We ran r2SCAN on K₂Na₆PdGa (space group P4/nmm) (NSP calculation) and found that its mean atomic volume is 39 Å3/atom.
When Li2CrVO4 (space group P2/m) is calculated with r2SCAN+U, the mean atomic volume is 9 Å3/atom.
We ran HSE06+D3 on InAl₄BiSb₄ (space group R3m) and found that its mean atomic volume is 30 Å3/atom.
Measurements on HfSnS3 (Pnma) find a volume of 23.42 Å³/atom (diffraction). We ran r2SCAN+rVV10 on HfSnS₃ (space group Pnma) and found that its mean atomic volume is 24 Å3/atom.
We ran r2SCAN+U on ZnNi3O4 (space group Pm-3m) and found that its mean atomic volume is 9 Å3/atom.
We ran r2SCAN+U on CoGa(BO₃)₂ (space group R-3) and found that its mean atomic volume is 8 Å3/atom.
When LiRuO3 (space group R3c) is calculated with r2SCAN, the mean atomic volume is 10 Å3/atom.
When GaSbS (space group Pnma) is calculated with r2SCAN+rVV10, the mean atomic volume is 25 Å3/atom.